{"formula": "cinnabar-type mercuric selenide", "lab value": "HgSe (F-43m): volume = 27.98 Å³/atom (diffraction)", "xc": "optB86b-vdW", "volume per atom [Å³ per atom]": 26}
{"formula": "Fe₃Co₄Ge", "sg": "P4/mmm", "xc": "r²SCAN", "volume per atom [Å³ per atom]": 12}
{"formula": "NaLuS2", "sg": "R-3m", "lab value": "volume = 21.49 Å³/atom (293 K, diffraction)", "xc": "HSEsol", "volume per atom [Å³ per atom]": 21}
{"formula": "ScCoGe", "sg": "Pnma", "xc": "r²SCAN", "volume per atom [Å³ per atom]": 15}
{"formula": "SrEu(CO₃)₂", "sg": "P3m1", "xc": "r²SCAN+rVV10", "volume per atom [Å³ per atom]": 13}
{"formula": "dilithium molybdate", "sg": "C2/c", "lab value": "Li2MoO4 (R-3): volume = 13.49 Å³/atom (150 K, diffraction)", "xc": "r²SCAN", "volume per atom [Å³ per atom]": 14}
{"formula": "Co₃PtO₆", "sg": "R3", "xc": "r²SCAN", "volume per atom [Å³ per atom]": 10}
{"formula": "RbCoO₂", "sg": "I4̄2d", "xc": "r²SCAN+rVV10", "volume per atom [Å³ per atom]": 16}
{"formula": "lithium iodide", "sg": "P6₃/mmc", "lab value": "LiI (Fm-3m): volume = 27.00 Å³/atom (diffraction)", "xc": "r²SCAN", "volume per atom [Å³ per atom]": 27}
{"formula": "Li5Mn3O8", "sg": "P1", "xc": "r²SCAN", "volume per atom [Å³ per atom]": 8}
{"formula": "Fe₃Sc₃Ga₂Se₁₂", "sg": "P6₃", "xc": "r²SCAN", "volume per atom [Å³ per atom]": 25}
{"formula": "yttrium(III) chloride", "sg": "P6₃/m", "lab value": "YCl3 (C2/m): volume = 31.05 Å³/atom (diffraction)", "xc": "vdW-DF-cx", "volume per atom [Å³ per atom]": 23}
{"formula": "CrOF", "sg": "Pmn2₁", "xc": "GGA-PBE", "volume per atom [Å³ per atom]": 11}
{"formula": "MgNiSn", "sg": "F4̄3m", "xc": "r²SCAN", "volume per atom [Å³ per atom]": 19}
{"formula": "Te₂O₂F₄", "sg": "P2₁/c", "lab value": "Te2O2F4 (P21): volume = 15.07 Å³/atom (diffraction)", "xc": "r²SCAN+rVV10", "volume per atom [Å³ per atom]": 15}
{"formula": "Ni₉Se₂S₆", "sg": "I4/mmm", "xc": "GGA-PBE", "volume per atom [Å³ per atom]": 16}
{"formula": "AlO(OH)", "sg": "R3m", "lab value": "AlO(OH) (Pnma): volume = 7.37 Å³/atom (diffraction)", "xc": "r²SCAN+rVV10", "volume per atom [Å³ per atom]": 8}
{"formula": "SrCo₂PtO₆", "sg": "C2/m", "case": "no spin", "xc": "r²SCAN+U", "volume per atom [Å³ per atom]": 13}
{"formula": "Ba₃Fe₈Ge₂As₆", "sg": "Amm2", "xc": "r²SCAN", "volume per atom [Å³ per atom]": 22}
{"formula": "LaGdMgHfO₆", "sg": "P2₁", "xc": "r²SCAN", "volume per atom [Å³ per atom]": 13}
{"formula": "Ag₃Mg₈Al₃S₁₄", "sg": "P2₁", "xc": "HSEsol", "volume per atom [Å³ per atom]": 22}
{"formula": "Fe₇NiN₂", "sg": "Fm3̄m", "xc": "r²SCAN", "volume per atom [Å³ per atom]": 11}
{"formula": "LaAuGa2", "sg": "Cmcm", "xc": "r²SCAN+rVV10", "volume per atom [Å³ per atom]": 22}
{"formula": "Ba₂AlUO₆", "sg": "Fm3̄m", "xc": "HSE06", "volume per atom [Å³ per atom]": 14}